First-principles data

LDA gives Y2TaMoCSi2 (Cm) a density of states N(E) averaged over approximately EF ± 0.2 eV of 0.422 states/eV per atom.
r2SCAN predicts that CoMn2N (P-6m2) (remark: doubtful: the run may have ended in a false, metastable or unconverged electronic or spin state) has a density of states N(E) averaged over approximately EF ± 0.2 eV of 0.748 states/eV per atom, a mean carrier speed at the Fermi energy of 2.390 10⁵ m/s, a spin polarization P close to the Fermi level of 16.84 % and a maximum atom-resolved spin moment of 1.686 Bohr magnetons.
rev-vdW-DF2 gives P2O3 (P21/m) a V/N of 15.0 A^3/atom. In experiments on it, the volume is 16.60 Å³/atom (diffraction).
HSE06 gives SrPdSb (P63/mmc) a V/N of 27.5 A^3/atom.
BLYP gives CuPt6Sb (I4/mmm) a density of states N(E) averaged over approximately EF ± 0.4 eV of 0.722 states/eV per atom.
MS0 predicts that MoZr7 (P4/mmm) has a V/N of 22.1 A^3/atom.
HSE06 predicts that F6GaTl (R-3) (under biaxial strain of +3% in the (0001) plane) has a V/N of 14.9 A^3/atom.
HISS predicts that C10H24N2NiO6 (C2) (at 3 GPa) has a maximum atom-resolved spin moment of 1.756 Bohr magnetons.